First-principles data

Calculations on VTaNbC3 (vanadium tantalum niobium carbide) (space group I4mm, #107) with DFT-PBEsol yield a mean atomic volume of 10.4 Å^3/atom. Calculations on zinc-blende ZnS (at 7.5 gigapascals) with Stillinger-Weber (force field) yield a mean atomic volume of 18.6 Å^3/atom. Measurements on ZnS (F-43m) at ambient pressure find a volume of 19.09 Å³/atom (diffraction). Calculations on NbSiC2 (space group P-4m2, #115) with DFT-PBE yield a mean atomic volume of 12.5 Å^3/atom. With DFT (LDA), we obtain for BN (space group F-43m) (-2% biaxial strain in the (111) plane) a mean atomic volume of 5.5 Å^3/atom. In experiments on unstrained BN (F-43m), the volume is 5.91 Å³/atom (diffraction). With PET-OMat-S (machine-learned potential), we obtain for Hf2CN (space group R-3m, #166) a mean atomic volume of 12.1 Å^3/atom. Calculations on delafossite CuAlO2 (space group R-3m) (at 4 GPa) with vdW-DF yield a mean atomic volume of 10.3 Å^3/atom. Experimentally, CuAlO2 (R-3m) at ambient pressure has a volume of 10.04 Å³/atom (diffraction). Calculations on cubic BP (-0.75% (110) biaxial strain) with DFT-PBE yield a mean atomic volume of 11.6 Å^3/atom. In the lab, unstrained BP (F-43m) shows a volume of 11.68 Å³/atom (diffraction). Calculations on rock-salt ZrC (space group Fm-3m, #225) (+3% [110] uniaxial strain) with DFT-PBE yield a mean atomic volume of 13.4 Å^3/atom. In experiments on unstrained ZrC (Fm-3m), the volume is 12.98 Å³/atom (298 K, diffraction). Calculations on AlB2-type ScB2 (space group P6/mmm) (at 5 GPa) with DFT (r2SCAN) yield a mean atomic volume of 9.9 Å^3/atom. Experiment gives ScB2 (P6/mmm) at ambient pressure a volume of 10.08 Å³/atom (diffraction). With DFT-PBEsol, we obtain for Hf2NbCN2 (space group P3m1) a mean atomic volume of 11.4 Å^3/atom. Calculations on the Ti-Mo compound TiMo2 (space group P-3m1, #164) with MACE-MPA-0 (machine-learned potential) yield a mean atomic volume of 15.8 Å^3/atom. With DFT-PBEsol, we obtain for BeMgZnTe3 (space group P3m1) a mean atomic volume of 27.6 Å^3/atom. Calculations on antiperovskite Ni3CdN (+3% (001) biaxial strain) with AM05 yield a mean atomic volume of 11.3 Å^3/atom. In the lab, unstrained Ni3CdN (Pm-3m) shows a volume of 11.40 Å³/atom (diffraction). Calculations on MgTi3B8 (space group P6/mmm) with PET-OMAD-S (machine-learned potential) yield a mean atomic volume of 8.6 Å^3/atom. Calculations on rock-salt LuS (space group Fm-3m) with DFT (r2SCAN) yield a mean atomic volume of 19.3 Å^3/atom. Experiment gives it a volume of 19.12 Å³/atom (diffraction). With DFT-PBEsol, we obtain for cubic Laves phase ZrW2 (+0.5% (110) biaxial strain) a mean atomic volume of 18.2 Å^3/atom. Experiment gives unstrained ZrW2 (Fd-3m) a volume of 18.36 Å³/atom (diffraction). Calculations on BaScGeH (space group P-6m2, #187) with DFT (LDA) yield a mean atomic volume of 21.2 Å^3/atom. With WC, we obtain for zinc-blende ZnSe (space group F-43m, #216) (+2% [001] uniaxial strain) a mean atomic volume of 22.4 Å^3/atom. Measurements on unstrained ZnSe (F-43m) find a volume of 22.55 Å³/atom (diffraction). With DFT (LDA), we obtain for Al2PN (space group R3m, #160) a mean atomic volume of 14.6 Å^3/atom. With DFT (LDA), we obtain for β-HgS a mean atomic volume of 24.7 Å^3/atom. When it is measured, the volume is 25.05 Å³/atom (diffraction). With EAM (force field), we obtain for the Ti-Mo-Al compound Ti3Mo3Al2 (space group R32, #155) a mean atomic volume of 17.2 Å^3/atom. With DFT (r2SCAN), we obtain for Mo2AsN (space group P-6m2, #187) a mean atomic volume of 12.9 Å^3/atom. With PW91, we obtain for beta-LiAl (space group Fd-3m) (+1.5% uniaxial strain along [111]) a mean atomic volume of 16.3 Å^3/atom. Calculations on α-Al with LAK yield a mean atomic volume of 15.8 Å^3/atom. Measurements on it find a volume of 16.60 Å³/atom (diffraction). Calculations on BeTe (space group F-43m) (at 2 GPa) with DFT-PBEsol yield a mean atomic volume of 21.4 Å^3/atom. Calculations on CrB-type NiB (at 6 gigapascals) with DFT (LDA) yield a mean atomic volume of 7.5 Å^3/atom. Measurements on NiB (Cmcm) at ambient pressure find a volume of 8.02 Å³/atom (diffraction). Calculations on ZrPtGe (space group F-43m) (-2% uniaxial strain along [110]) with DFT-PBEsol yield a mean atomic volume of 19.1 Å^3/atom. As measured, unstrained ZrPtGe (Pnma) has a volume of 16.91 Å³/atom (295 K, diffraction). Calculations on antifluorite Na2S (+1% (001) biaxial strain) with rVV10 yield a mean atomic volume of 23.3 Å^3/atom. In experiments on unstrained Na2S (Fm-3m), the volume is 23.39 Å³/atom (diffraction). With DFT-PBEsol, we obtain for hcp Mg (space group P63/mmc, #194) a mean atomic volume of 22.5 Å^3/atom. Measurements on Mg (P63/mmc) find a volume of 23.79 Å³/atom (diffraction). With GFN1-xTB (tight binding), we obtain for B1 PbTe (+1.5% (001) biaxial strain) a mean atomic volume of 31.2 Å^3/atom. As measured, unstrained PbTe (Fm-3m) has a volume of 29.18 Å³/atom (diffraction). Calculations on CsCl-type ScIr with PET-OMAD-S (machine-learned potential) yield a mean atomic volume of 16.2 Å^3/atom. Experiment gives it a volume of 16.48 Å³/atom (diffraction). With DFT-PBE, we obtain for HfSiC2 (space group P3m1, #156) (-1.6% [1-100] uniaxial strain) a mean atomic volume of 13.3 Å^3/atom.